DFT results

Lu₃AgSiS₇ (P6₃) | r²SCANh | ΔHf: -1.64 eV/atom
Ta₃MnNi₂Si₃ (Amm2) | r2SCAN | ΔHf: -0.60 eV/atom
Ra4CoO5 (P4/nmm) | r2SCAN | ΔHf: -2.25 eV/atom
spinel MgMn₂O₄ (I4₁/amd) | r²SCAN+U+rVV10 | volume per atom: 10.8 Å³ per atom [experiment: volume = 10.88 Å³/atom (diffraction)]
Sb₂O₅ (C2/c) | diffusion Monte Carlo on cohesion (with LDA's fixed nodes, against r²SCAN+rVV10) | DMC correction to the cohesive energy: -0.03 eV/atom
12R-BaCrO3 (R-3m) | r2SCAN | volume per atom: 12.7 Å³ per atom
LiAuF₆ (R-3) | HSE06 | calculated smallest direct band-gap energy Eg,dir: 4.31 eV
ZnFeTi₂O₆ (P1) | r²SCAN+U | ΔHf: -2.63 eV/atom
Li4NiFe3O8 (C2) | r2SCAN | calculated smallest direct band-gap energy Eg,dir: 0.33 eV
MgCdFe4O8 (F-43m) | r²SCAN+U | maximum on-site magnetic moment: 4.01 μB | saturation magnetisation μ_0M_s: 0.00 T | energy advantage of parallel spin alignment over the best alternative arrangement: -19 meV per magnetic atom
NaMoO₃ (P-1) | r²SCAN+U | maximum on-site magnetic moment: 0.62 μB | saturation magnetisation μ_0M_s: 0.00 T | unsigned degree of spin polarisation at EF: 0.0 %
SrB₂O₄ (P2₁/c) | r2SCAN | magnetic moment per atom: 0.00 μ_B/atom
YFeO₂ (R-3m) | r2SCAN | volume per atom: 15.6 Å³ per atom
Au₂O(BO₃) (C2/m) | r²SCAN+rVV10 | calculated Eg: 1.21 eV
ZrSiSb (Pnma) | r2SCAN | magnetic moment per atom: 0.00 μ_B/atom
2H-BaMnO₃ (P6₃/mmc), double counting: following, kelvin: 600 | PBEsol+DMFT at 600 K, paramagnetic | paramagnetic DFT+DMFT gap: 1.4 eV | largest long-lived local moment along one axis in paramagnetic DMFT: 2.9 μB | largest equal-time local moment ⟨m_z²⟩^(1/2) from dynamical mean-field theory (DMFT): 3.10 μB
Hf (Pm-3n) | PBE | magnetic moment per atom: 0.00 μ_B/atom
LiWF4 (Cmmm) | r²SCAN+U | magnetic moment per atom: 0.50 μ_B/atom
Th₂Ru₃Ir₃B₄ (P6/mmm), (0001) facet | r2SCAN | surface energy: 2.20 J/m^2
LiRu₄ZnP₄ (Cmmm) | r2SCAN | ΔHf: -0.59 eV/atom
Ca₃Mg₂ (R-3m) | r²SCAN+rVV10 | volumetric mass density: 1.67 g/cm^3 | formation energy with respect to competing phases: 40 meV atom⁻¹ | cohesive energy of the solid: 2.09 eV/atom | total DOS at the Fermi energy: 0.94 per eV per atom
K₂CaAs₂O₇ (C2/c) | r2SCAN | volume per atom: 15.5 Å³ per atom [experiment: K2CaAs2O7 (P21/c): volume = 15.85 Å³/atom (diffraction)]
Lu₂CdO₄ (Fd-3m) | r2SCAN | calculated smallest direct band-gap energy Eg,dir: 2.53 eV
KIr₃Te₆ (R-3), spin polarization neglected | r²SCAN+rVV10 | compression modulus: 24 GPa